DFT results

| Crystal | Space group | System | Method | Remark | Result | experiment |
|---|---|---|---|---|---|---|
| Au2B3 | P6_3/mmc | - | revPBE | doubtful | density of states within about 0.2 eV of the Fermi level 0.305 states/eV per atom | - |
| K2TaBiS6 | P4/mmm | keeping the K2TaNbS6 lattice | LDA | doubtful | density of states within about 0.2 eV of the Fermi level 0.443 states/eV per atom | - |
| rock-salt hafnium carbide | Fm-3m | uniaxial [001] strain of +1.5%, laterally clamped | PBE+SOC | - | density of states within about 0.2 eV of the Fermi level 0.138 states/eV per atom; energy relative to the unstrained cell 4.165 meV/atom; uniaxial stress, positive in tension 6.992 GPa | - |
| MgCdCu2O4 | Pm | +2.4% shear, axes [010] and [100] | PBEsol | - | density of states within about 0.2 eV of the Fermi level 0.660 states/eV per atom; spin polarisation near the Fermi level -3.27 %; largest spin moment on one atom 0.434 μB; shear stress 0.538 GPa | - |
| Cu2PBr | R3m | - | MS2 | - | density of states within about 0.2 eV of the Fermi level 0.464 states/eV per atom; mean Fermi velocity 4.478 10⁵ m/s | - |
| niobium nitride | Fm-3m | - | PBE | - | density of states within about 0.2 eV of the Fermi level 0.501 states/eV per atom; shear modulus (Hill average) 123.2 GPa; Young's modulus (Hill average) 326.3 GPa; elastic constant C11 648.6 GPa; elastic constant C12 139.7 GPa; elastic constant C44 72.27 GPa | shear modulus 165 GPa (Voigt average of elastic constants measured by neutron scattering), Young's modulus 360 GPa (cubic, 298 K), C11 608 GPa (295 K, neutron scattering), C12 134 GPa (295 K, neutron scattering), C44 117 GPa (295 K, neutron scattering) |
| AuLi4 | R-3m | - | PBEsol | - | density of states within about 0.2 eV of the Fermi level 0.392 states/eV per atom | - |
| WTiS2Se2 | P3m1 | - | GFN1-xTB (tight binding) | doubtful: it relaxed to a cell whose proportions differ from the given one's by over 8% | density of states within about 0.2 eV of the Fermi level 0.559 states/eV per atom | - |
| TaNb3P4 | Pmmm | - | rSCAN | - | density of states within about 0.2 eV of the Fermi level 0.683 states/eV per atom | - |
| PtFe3SiS2 | R-3m | - | PBEsol | - | density of states within about 0.2 eV of the Fermi level 0.850 states/eV per atom; spin polarisation near the Fermi level -31.63 %; largest spin moment on one atom 1.790 μB | - |
| Sn2C3Si3 | Cm | [001] axis strained uniaxially by +0.75% | r²SCAN | - | density of states within about 0.2 eV of the Fermi level 0.112 states/eV per atom; energy relative to the unstrained cell 0.588 meV/atom; uniaxial stress, positive in tension 1.695 GPa | - |
| Ni3Cu4 | C2/m | [010] axis strained uniaxially by +1% | PBE | doubtful | density of states within about 0.2 eV of the Fermi level 0.828 states/eV per atom; spin polarisation near the Fermi level -22.81 % | - |
| Ti2PbC MAX phase | - | +0.75% isotropic strain within the (0001) plane | PBE | - | density of states within about 0.2 eV of the Fermi level 0.540 states/eV per atom | - |
| La2NiZnBi4 | P-4m2 | at 4 GPa | PBE | - | density of states within about 0.2 eV of the Fermi level 0.436 states/eV per atom | - |
| platinum | - | - | PBEsol | - | density of states within about 0.2 eV of the Fermi level 1.816 states/eV per atom; mean Fermi velocity 4.219 10⁵ m/s; shear modulus (Hill average) 69.02 GPa; Young's modulus (Hill average) 191.9 GPa; elastic constant C11 359.9 GPa; elastic constant C12 255.4 GPa | shear modulus 61 GPa (fcc, commercial purity), Young's modulus 165 GPa (fcc, 298 K, annealed), C11 347 GPa (cubic, single crystal, 298 K), C12 251 GPa (fcc) |
| gamma′-TaCo3 | - | +1.5% isotropic strain within the (111) plane | PBE | - | density of states within about 0.2 eV of the Fermi level 0.937 states/eV per atom; mean Fermi velocity 2.563 10⁵ m/s | - |
| TiVO4 | Imm2 | - | SCAN | - | density of states within about 0.2 eV of the Fermi level 0.180 states/eV per atom; spin polarisation near the Fermi level 100 %; largest spin moment on one atom 1.030 μB | - |
| FeNbSe4 | P-6m2 | - | LDA | - | density of states within about 0.2 eV of the Fermi level 0.720 states/eV per atom; spin polarisation near the Fermi level -14.98 %; largest spin moment on one atom 1.524 μB | - |
| Nb2CGe | R-3m | - | PBE | - | density of states within about 0.2 eV of the Fermi level 0.622 states/eV per atom; mean Fermi velocity 5.118 10⁵ m/s | - |
| CuCl2 | Fm-3m | - | PBE+D3(BJ) | - | density of states within about 0.2 eV of the Fermi level 1.562 states/eV per atom; mean Fermi velocity 1.708 10⁵ m/s; energy relative to the P21/c structure 395.3 meV/atom | - |
| ScHg2SbO6 | Fm-3m | keeping the ScCd2SbO6 lattice | PBE | doubtful | density of states within about 0.2 eV of the Fermi level 0.207 states/eV per atom | - |
| Pd | Fm-3m | - | LDA | - | density of states within about 0.2 eV of the Fermi level 2.247 states/eV per atom; mean Fermi velocity 2.787 10⁵ m/s | - |
| A15 vanadium-gallium | - | - | PBEsol | - | density of states within about 0.2 eV of the Fermi level 1.770 states/eV per atom; spin polarisation near the Fermi level -2.31 %; largest spin moment on one atom 0.144 μB | - |
| Pb2TiTaO6 | P4/mmm | +1.6% uniaxial strain along [110] | PBE | - | density of states within about 0.2 eV of the Fermi level 0.311 states/eV per atom; spin polarisation near the Fermi level 23.67 %; energy relative to the unstrained cell 1.434 meV/atom; uniaxial stress, positive in tension 2.394 GPa | - |